Simulation summary

Q: What does GGA-PBE give for PdCa2 [#225]?
A: The average volume per atom is 30 Å³ per atom.

Task: estimate the r²SCAN result for Zn2Cd5Ba [#71].
Answer: average volume per atom 24 Å³ per atom

Experimentally, TaGa3Ca3Si2O14 (P321) has a volume of 12.35 Å³/atom (diffraction).
Q: What does r²SCAN give for langasite-type TaGa3Ca3Si2O14?
A: The average volume per atom is 12 Å³ per atom.

Task: estimate the HSE06 result for SrCa(O2)2 [P2/c].
Answer: average volume per atom 14 Å³ per atom

Task: estimate the r²SCAN result for YNaF4 [#123].
Answer: average volume per atom 13 Å³ per atom

Task: estimate the r²SCAN result for ordered LiGaTe1.5S0.5 [#5].
Answer: average volume per atom 27 Å³ per atom

Q: What does r²SCAN give for Mg2RhH2 [I4/mmm]?
A: The average volume per atom is 11 Å³ per atom.

Q: What does r²SCAN give for Mg2RhAl [F-43m]?
A: The average volume per atom is 16 Å³ per atom.

Q: What does r2SCAN+rVV10 give for GaNH2F2 [#38]?
A: The average volume per atom is 10 Å³ per atom.

Task: estimate the r2SCAN+rVV10 result for CuKI2 [#140].
Answer: average volume per atom 31 Å³ per atom

Q: What does r²SCAN give for CuNi3P8 [#2]?
A: The average volume per atom is 15 Å³ per atom.

Q: What does r2SCAN+rVV10 give for Tl4SrV2O8 [I41/a]?
A: The average volume per atom is 18 Å³ per atom.

Q: What does r²SCAN give for ZnZrSc [#107]?
A: The average volume per atom is 20 Å³ per atom.

Task: estimate the r2SCAN+rVV10 result for Tl2(C3H6)(B12H12) [#146].
Answer: average volume per atom 9 Å³ per atom

Task: estimate the r²SCAN result for Ga2AuLi [#225].
Answer: average volume per atom 16 Å³ per atom

Task: estimate the r²SCAN result for CrP3 [#62].
Answer: average volume per atom 17 Å³ per atom

Task: estimate the r²SCAN result for AlRhO3 [R3c].
Answer: average volume per atom 10 Å³ per atom

Q: What does r²SCAN give for GePS [#63]?
A: The average volume per atom is 24 Å³ per atom.

Task: estimate the r²SCAN result for InCd2Li2 [#166].
Answer: average volume per atom 20 Å³ per atom

Q: What does r2SCAN+rVV10 give for ZnK2Cs2P2 [#166]?
A: The average volume per atom is 38 Å³ per atom.

Task: estimate the r2SCAN+rVV10 result for Zr4Cs3Se8 [#166].
Answer: average volume per atom 29 Å³ per atom

When BiTlS2 (R-3m) is measured, the volume is 26.59 Å³/atom (295 K, diffraction).
Task: estimate the r²SCAN result for BiTlS2 [#160].
Answer: average volume per atom 28 Å³ per atom

Q: What does r²SCAN give for VAlO4 [#152]?
A: The average volume per atom is 15 Å³ per atom.

Q: What does GGA-PBEsol give for AuHf2N [#194]?
A: The average volume per atom is 16 Å³ per atom.